Computed values

Compound & Space group & System & Method & Remark & Result & lab value \\
\hline
In4HgSe3 (110) & #31 & film 12.0 angstroms in thickness & HSE06 hybrid DFT & - & calculated smallest direct gap 0.750 eV & - \\
In3Al2PAs4 (100) & #44 & film 8.3 angstroms in thickness & DFT (PBEsol) & - & surface energy 0.7 J/m² & - \\
YAlN2 & P-4m2 & neutral Y vacancy, 32-atom cell & r2SCAN meta-GGA & - & net spin moment of the cell 3 μB; largest spin moment on one atom 0.530 μB & - \\
NbMo2SSe5 & Cm & - & r2SCAN+rVV10 & - & calculated band gap 0.0 eV & - \\
Sc5Si3 & #193 & Sc-site Gd (8-fold site), 1 in every 20 substituted & HSE06 hybrid DFT & - & density of states within about 0.4 eV of the Fermi level 0.421 states/eV per atom; spin polarisation near the Fermi level 5.79 %; net spin moment of the cell 8.397 μB; largest spin moment on one atom 7.253 μB & - \\
RuCo2Al & - & (110)-oriented film, thickness of about 8 Å, with substitution of the outermost Al by Pt & r2SCAN meta-GGA & - & net magnetic moment 1.3 μB per atom & - \\
HgP2 & P43212 & - & HSE06 hybrid DFT & - & calculated widest gap near the Fermi level 1.837 eV; calculated gap between filled and empty levels 1.837 eV & - \\
Ca3Hf2TaN6 & #12 & Hf-site Sn, 1 in every 6 substituted & DFT-LDA & - & density of states within about 0.4 eV of the Fermi level 0.169 states/eV per atom & - \\
Ca2CoO3 & #71 & - & rigid-ion Morse (force field) & doubtful: it relaxed to a cell whose proportions differ from the given one's by over 8% & volume 13 Å³ per atom & Ca2CoO3 (Cm): volume = 19.71 Å³/atom (diffraction) \\
η-Ti4Ni2O & - & Ni-site Cu, 1 in every 8 substituted & PBEsol+DMFT & - & largest lasting moment of a d shell in the paramagnet 0.386 μB; largest instantaneous moment of a d shell 1.663 μB & - \\
Mg2HfO4 & #227 & O-site N, dopant: N, 3.12% & r2SCAN meta-GGA & - & net spin moment of the cell 0.999 μB; largest spin moment on one atom 0.537 μB & - \\
Pt2Si & I4/mmm & - & HSEsol & - & volume 15 Å³ per atom & volume = 15.49 Å³/atom (diffraction) \\
Sr2Ca6Ir (111) & #225 & film 13.0 angstroms in thickness & r2SCAN meta-GGA & - & surface energy 0.4 J/m² & - \\
Pb2RuBiO6 (001) & #14 & film 8.3 angstroms in thickness & r2SCAN meta-GGA & not the ground state & net magnetic moment 0.3 μB per atom & - \\
Ge5Si3C6 & Cm & Bi substituting for Ge (site 4 of 5), 1 in 15 & HSE06 hybrid DFT & doubtful: it includes the strain energy of another functional's geometry & substitution energy 3.7 eV & - \\
Y4Au3Zn & P4/mmm & (110) surface, 5.0 Å film & vdW-DF-cx & doubtful: it includes the strain energy of another functional's geometry & surface energy 1.5 J/m² & - \\
Mg4N2HF & Imma & - & mBJ & doubtful & hole mass (harmonic mean over directions) 1.132 m_e & - \\
Mg5STe2Se2 & #8 & - & HSE06 hybrid DFT & - & density 3.344 g/cm³; mean distance to the nearest neighbour 2.576 Å; lattice constant a 22.42 Å; lattice constant b 4.304 Å; lattice constant c 6.058 Å; β of the conventional cell 105.7 ° & - \\
FeCo5 & P4/mmm & - & DFT (PBEsol) & - & formation energy 0.0 eV per atom & - \\
Ti3Nb2C2N3 & #139 & - & r2SCAN meta-GGA & - & lattice constant a 3.073 Å; lattice constant c 21.75 Å; density 6.394 g/cm³; mean distance to the nearest neighbour 2.149 Å; shortest distance between two atoms 2.126 Å & - \\
Hf3CoGa3 (100) & #12 & film 9.3 angstroms in thickness & r2SCAN meta-GGA & - & density of states within about 0.2 eV of the Fermi level 0.627 states/eV per atom & - \\
Sn3Si7 & Imm2 & N substituting for Si (site 1 of 7), 1 in 21 & r2SCAN meta-GGA & - & density of states within about 0.4 eV of the Fermi level 0.148 states/eV per atom & - \\
cubic ZnS & - & Zn-site Co, dopant: Co, 6.25% & vdW-DF-C09 & - & net spin moment of the cell 3 μB; largest spin moment on one atom 2.298 μB & - \\
Na2Ti6O13 & #12 & neutral Ti-on-Na antisite, relative to the pure elements, supercell of 42 atoms & HSE06 hybrid DFT & doubtful: it includes the strain energy of another functional's geometry & formation energy 1.3 eV & - \\